Computed values

formula	space group	system	expt.	theory	remark	result
TiNbV2N4	P3m1	-	-	HSE06	-	theoretical band gap 0.00 eV
trigonal Zn₂BeTe₃	P3m1	at 1 GPa	-	HSEsol	without LO-TO splitting	highest zone-center phonon 489 cm⁻¹
cubic lithium nitride (Li₃N)	Pm3̄m	-	Li3N (P6/mmm): volume = 11.36 Å³/atom (diffraction)	GGA-PBEsol	-	volume 14.3 Å³ per atom
hexagonal Co₃YB₂	P6/mmm	at 10 GPa	-	GGA-PBEsol	-	density of states within about 0.2 eV of the Fermi level 0.503 states/eV per atom
orthorhombic HfScB₄	Immm	-	-	GGA-PBEsol	without LO-TO splitting	highest zone-center phonon 820 cm⁻¹
tetragonal YMg₂	I4/mmm	-	-	r²SCAN	-	theoretical band gap 0.00 eV
rhombohedral Sn₄PbTe₅	R3̄m	-	-	r²SCAN	-	lowest optical phonon at the zone centre (negative if imaginary) -42.30 cm⁻¹
orthorhombic In₃Ni₃Rh₃ScY₂	Imm2	-0.5% biaxial strain in the (010) plane	-	r²SCAN	-	lattice constant a 4.590 Å; lattice constant b 13.94 Å; lattice constant c 6.348 Å; density 8.600 g/cm³; mean distance to the nearest neighbour 2.732 Å; shortest distance from Rh to its first shell of neighbours 2.691 Å
rhombohedral perovskite potassium niobate	-	-2% biaxial strain in the (11-20) plane	-	GW (G0W0@HSE06)	-	theoretical smallest direct gap 4.658 eV
monoclinic ScK₃Br₆	C2/m	-	-	r²SCAN	doubtful: two programs disagree under PBEsol	theoretical smallest direct gap 3.742 eV
tetragonal InAgZn	P4/nmm	-	-	GGA-PBEsol	-	bulk modulus 79 GPa
orthorhombic Zn₄SnSe₅	Imm2	+1% biaxial strain in the (001) plane, other dimensions held	-	r²SCAN	-	theoretical smallest direct gap 1.479 eV
tetragonal Na₃LiI₄	I4̄2m	-	-	MS-B86bl	-	theoretical band gap 4.79 eV
tetragonal LiBGeO₄	I4̄	on the lattice of LiBSiO4	-	QSGW	-	theoretical band gap 9.49 eV
tetragonal Ta₄Si₃GeS₄	I4̄2m	-	-	TM	doubtful: it includes the strain energy of another functional's geometry	formation energy -0.70 eV per atom
rhombohedral InTiSeS	R3m	on the lattice of ZrInSeS	-	r²SCAN+SOC	-	density of states within about 0.2 eV of the Fermi level 0.787 states/eV per atom; mean Fermi velocity 2.849 10⁵ m/s
orthorhombic OsNb₁₁	Immm	at 3 GPa	-	r²SCAN+SOC	-	volume 17.3 Å³ per atom
Sr2CaAl	P4/mmm	-	-	r²SCAN	-	volume 39.9 Å³ per atom
IrPS	P213	-	-	HSE06	-	volume 14.9 Å³ per atom
NbNiPt	C2/c	+4.5% biaxial strain in the (001) plane	-	r²SCAN	-	longest distance from Pt to its first shell of neighbours 2.917 Å; strain normal to the (001) plane -3.230 %
monoclinic Ta₂CSe₂	C2/m	-	-	rVV10	-	density of states within about 0.4 eV of the Fermi level 0.228 states/eV per atom; highest zone-centre vibration of the computed cell 593.4 cm⁻¹
cubic Mg₃Ca	Fm3̄m	-	-	SCAN	-	volume 25.8 Å³ per atom
trigonal B₆Sb₅P	P31m	+4.5% shear strain between [11-20] and [0001]	-	r²SCAN	-	theoretical smallest direct gap 1.226 eV
tetragonal Nb₂ZrTiSi₂	I4mm	-	-	GGA-PBEsol	-	volume 16.9 Å³ per atom